Computed values

According to SCAN, PtPdNi2Si4 (Pm) (+2% biaxial strain in the (100) plane, other dimensions held) has a density of states within about 0.2 eV of the Fermi level of 0.282 states/eV per atom.
At the DFT (r2SCAN) level, Ge3ZrSn2O9 (Cmmm) shows a formation energy of -1.58 eV/atom.
According to r²SCAN+rVV10, tetragonal BiRhO₂S (No. 99) (remark: doubtful: it includes the strain energy of another functional's geometry) has a formation energy of -0.78 eV/atom.
According to DFT (PBE), hexagonal-diamond Ge (P63/mmc) (remark: doubtful) has a shear modulus (Hill average) of 42.55 GPa, a Young's modulus (Hill average) of 103.2 GPa, a Poisson's ratio (Hill average) of 0.213, a Vickers hardness (empirical estimate) of 6.425 GPa, a longitudinal speed of sound in a polycrystal of 4.812 km/s and a transverse speed of sound in a polycrystal of 2.907 km/s. Experimentally, Ge (Fd-3m) has a shear modulus of 56.46 GPa, a Young's modulus of 132 GPa, a Poisson's ratio of 0.273 (300 K) and a longitudinal speed of sound of 5.41 km/s. Experimentally, Ge (cubic, Fd-3m) has a transverse speed of sound of 3.207 km/s (0 K). Experimentally, Ge (diamond, Fd-3m) has a Vickers hardness of 780 kgf/mm².
At the DFT (PBEsol) level, sinoite (disilicon dinitride oxide) (biaxially strained by +3% in the (100) plane, cell otherwise fixed) shows a lowest optical phonon at the zone centre (negative if imaginary) of 157.4 cm⁻¹, a mean electronic relative permittivity of 3.401 and a long-wavelength refractive index (mean over directions) of 1.844. Measurements on unstrained Si2N2O (sinoite, Cmc21) find a refractive index of 1.74 (at 589 nm, least principal value).
According to SevenNet-l3i5 (machine-learned potential), monoclinic Au₃InBi (No. 10) (biaxial ε∥ = -3%, (001) plane) has an energy relative to the unstrained cell of 1.849 meV/atom and a mean in-plane stress, positive in tension of -0.128 GPa.
At the DFT (r2SCAN) level, orthorhombic CsCdFeF₆ (No. 74) shows a largest spin moment on one atom of 4.270 μB.
According to DFT (PBE), orthorhombic HoMnRh (No. 62) has a lattice constant a of 7.006 Å, a lattice constant b of 4.008 Å and a lattice constant c of 8.116 Å.
At the HSE06@PBE level, monoclinic SnCSi₂O₈ (No. 5) (biaxial ε∥ = +1.5%, (010) plane) shows a theoretical band gap of 4.74 eV.
According to B3LYP, cubic GeTiO₄ (No. 216) has a theoretical smallest direct gap of 6.269 eV.
According to DFT (PBEsol), orthorhombic ordered W₀.₅Mo₀.₅O₃ (No. 35) has a theoretical band gap of 1.00 eV.
At the PBEsol+D3 level, zinc-blende GaSb (F-43m) shows a Poisson's ratio (Hill average) of 0.262, a Vickers hardness (empirical estimate) of 4.778 GPa, a longitudinal speed of sound in a polycrystal of 4.160 km/s, a transverse speed of sound in a polycrystal of 2.364 km/s and an elastic Debye temperature of 257.4 K. Experiment gives GaSb (F-43m) a Poisson's ratio of 0.31 (zincblende), a Knoop hardness of 4.4 GPa, a longitudinal speed of sound of 4.26 km/s (298 K), a transverse speed of sound of 2.52 km/s and a Debye temperature of 269 K (from the low-temperature elastic constants, on a single crystal).